DFT results

1. LiPd (space group P-6m2), +1.5% biaxial strain in the (10-10) plane: GGA-PBEsol atomic volume 13.8 Å³ per atom; vs experiment: unstrained LiPd (P-6m2): volume = 13.85 Å³/atom (diffraction)
2. TaWMoP3 (space group P3m1), +3% uniaxial strain along [0001]: revPBE theoretical band gap 0.00 eV
3. tantalum arsenide (space group I4₁md, No. 109): r²SCAN atomic volume 17.4 Å³ per atom
4. Mo₂SeTe₃ (space group P3m1, No. 156), -1% uniaxial strain along [11-20]: PET-MAD-S 1.6+D3(BJ) (machine-learned potential) atomic volume 24.1 Å³ per atom
5. DyNi₂Si₂ (space group I4/mmm, No. 139): GGA-PBEsol total magnetic moment per atom 0.98 Bohr magnetons per atom
6. InAlPAs (space group Pmm2), -1.5% biaxial strain in the (001) plane: GGA-PBE lattice constant a 4.044 Å, b-axis length 4.072 Å, c 5.931 Å, mass density 4.212 g cm⁻³, avg. NN distance r_NN 2.463 Å, shortest As–neighbor distance in the first coordination shell 2.472 Å
7. CdIn₂SiO₆ (space group I4/m, No. 87): r²SCAN CBM effective mass 0.31 m_0
8. Ni4GeSi3 (space group P21): MACE-MPA-0 (machine-learned potential) lowest zone-center optical phonon frequency (negative if imaginary) 98.24 cm^-1
9. tetragonal calcium titanium oxide perovskite, +2.4% biaxial strain in the (001) plane: r²SCAN elastic strain energy 12.10 meV atom⁻¹, mean in-plane stress σ_∥ (positive = tensile) 7.311 GPa
10. Li₃Co₂CuO₆ (space group C2/m, No. 12): LDA+U (remark: doubtful) total magnetic moment per atom 0.50 Bohr magnetons per atom
11. TaW₂MoS₈ (space group Pmm2, No. 25): GFN1-xTB (tight binding) lowest zone-center optical phonon frequency (negative if imaginary) 20.83 cm^-1
12. Ba₃SrNb₂O₉ (space group P6₃/mmc, No. 194), -2.25% biaxial strain in the (0001) plane: r²SCAN elastic strain energy 10.37 meV atom⁻¹, mean in-plane stress σ_∥ (positive = tensile) -4.323 GPa
13. rhombohedral lanthanum aluminum oxide (space group R-3c, No. 167): r²SCAN C11 243.6 GPa, C12 244.7 GPa, C13 91.68 GPa, C33 429.0 GPa, C44 87.17 GPa; vs experiment: C11 = 337 GPa (Brillouin scattering and ultrasound), C12 = 151 GPa (Brillouin scattering and ultrasound), C13 = 93 GPa (Brillouin scattering and ultrasound), C33 = 411 GPa (Brillouin scattering and ultrasound), C44 = 121 GPa (Brillouin scattering and ultrasound)
14. lithium magnesium nitride (space group Pnma, No. 62): GGA-PBEsol lowest zone-center optical phonon frequency (negative if imaginary) 164.5 cm^-1
15. TaNb₃AsP₃ (space group Pmm2, No. 25): AM05 (remark: doubtful) average DOS within approximately ±0.2 eV of the Fermi level 0.115 states/eV per atom
16. 1T-niobium diselenide: r2SCAN+rVV10 (remark: without LO-TO splitting) maximum zone-center phonon frequency (no LO-TO splitting) 309 cm^-1